Simulation summary

HSE06 predicts that the (110) facet of MnRhZr2 (P4/mmm, #123) (4.5 Å film) has a calculated energy gap of 0.00 eV.

HSE06 predicts that the (110) facet of CuO6Y3 (P-1, #2) (8.6 Å film) has a calculated energy gap of 2.32 eV.

PBEsol gives the (100) surface of Ba4As2O (I4mm) (10.1 Å film) a calculated energy gap of 0.60 eV.

HISS+SOC predicts that Nowotny–Juza AsLiZn has a calculated energy gap of 1.79 eV. Experimentally, it has a band gap of 1.51 eV (300 K, optical absorption edge).